First-principles data

arsenic pentaselenide (As2Se5) (space group C2/m, no. 12) was studied in r²SCAN+D3(BJ) (remark: doubtful: it includes the strain energy of another functional's geometry), where its formation energy equals -0.03 eV/atom.
Ga4Se3S (space group Cm, no. 8) (Cm order with 50% unlike pairs) was studied in r²SCAN+D3(BJ), where its formation energy equals -0.72 eV/atom.
Within LDA, Hf2TaWC4 (space group C2/m, no. 12) (remark: doubtful: it includes the strain energy of another functional's geometry) is found to have a formation energy of -0.70 eV/atom.
SnV4CGe4 (space group I-4m2, no. 119) was studied in PBEsol, where its formation energy equals 0.41 eV/atom.
Hf2Fe6B (space group Fm-3m, no. 225) was studied in vdW-DF2, where its formation energy equals -0.15 eV/atom.
Within r²SCAN, Ti6Ga2Se (space group Fm-3m) is found to have a formation energy of -0.36 eV/atom.
Ru2RhCo4Ni (space group P4/mmm, no. 123) was studied in rVV10 (remark: doubtful), where its formation energy equals 0.14 eV/atom.
Within LAK, Zr2AuAl (space group I4/mmm, no. 139) is found to have a formation energy of -0.44 eV/atom.
BaCaHgP2 (space group Cmc21, no. 36) was studied in PBEsol+D3 (remark: doubtful: it includes the strain energy of another functional's geometry), where its formation energy equals -1.00 eV/atom.
In experiments on BiTe (P-3m1), the formation enthalpy is -34 kJ/mol (298 K, EMF of concentration cells). bismuth monotelluride (BiTe) (space group P63/mmc, no. 194) was studied in r²SCAN, where its formation energy equals 0.14 eV/atom.
BaVSe3 (space group Pm-3m, no. 221) was studied in r²SCAN-L (remark: doubtful: it includes the strain energy of another functional's geometry), where its formation energy equals -1.25 eV/atom.
BaSb (space group P-6m2, no. 187) was studied in RPA@r²SCAN, where its formation energy equals -1.16 eV/atom.
MnRu5 (space group Amm2, no. 38) was studied in PET-OMat-S (machine-learned potential), where its formation energy equals 0.00 eV/atom.
Ta3MoC4 (space group I4/mmm, no. 139) was studied in r²SCAN+SOC, where its formation energy equals -0.52 eV/atom.
Within LDA, U2Co2Ga (space group P4/mbm, no. 127) is found to have a formation energy of -0.22 eV/atom.
In the lab, ScP (Fm-3m) shows a formation enthalpy of -343 kJ/mol, or -1.78 eV/atom (298 K, Knudsen effusion at 1767-2209 K). Within WC, CsCl-type scandium phosphide is found to have a formation energy of -1.03 eV/atom.
Within HSE06, InGa2 (space group I4/mmm, no. 139) (remark: doubtful: it relaxed to a cell whose proportions differ from the given one's by over 8%) is found to have a formation energy of 0.06 eV/atom.
Within rev-vdW-DF2, Hf2TaS5Te (space group Cm, no. 8) is found to have a formation energy of -1.37 eV/atom.
NiPbBr6 (space group R-3) was studied in SCAN (remark: doubtful: it includes the strain energy of another functional's geometry), where its formation energy equals -0.63 eV/atom.
Re5In (space group Cmmm, no. 65) was studied in optB88-vdW, where its formation energy equals 0.40 eV/atom.
Within HSE06, CsIn2P (space group I41/amd) (remark: doubtful: it includes the strain energy of another functional's geometry) is found to have a formation energy of 0.33 eV/atom.
Within SCAN+rVV10, CaMnCl6 (space group R-3, no. 148) is found to have a formation energy of -1.73 eV/atom.
Hf5CrN6 (space group C2/m, no. 12) was studied in HSE06 (remark: not the ground state), where its formation energy equals -1.55 eV/atom.
Ir4Al5 (space group P-1, no. 2) was studied in MACE-MPA-0 (machine-learned potential), where its formation energy equals -0.62 eV/atom.
CSi3 (space group P-4m2, no. 115) was studied in r²SCAN, where its formation energy equals 0.23 eV/atom.
Within HSE06, Cu2MnZrS4 (space group Fmm2, no. 42) is found to have a formation energy of -1.02 eV/atom.
Within HSE06, Mg2AgAu3Zn10 (space group Cm) (remark: doubtful: it includes the strain energy of another functional's geometry) is found to have a formation energy of -0.17 eV/atom.
Within r²SCAN, PbCu2GeO4 (space group I222, no. 23) is found to have a formation energy of -1.14 eV/atom.
Ca2Pd2Ag (space group C2/c) was studied in MACE-MPA-0 (machine-learned potential), where its formation energy equals -0.60 eV/atom.
Within SCAN, HfSiC2 (space group P63mc, no. 186) is found to have a formation energy of -0.19 eV/atom.
Within PBEsol, stannite copper zinc germanium sulfide (space group I-42m, no. 121) is found to have a formation energy of -0.49 eV/atom.
Within PBEsol, TaV3Cu4 (space group Pmm2) is found to have a formation energy of 0.11 eV/atom.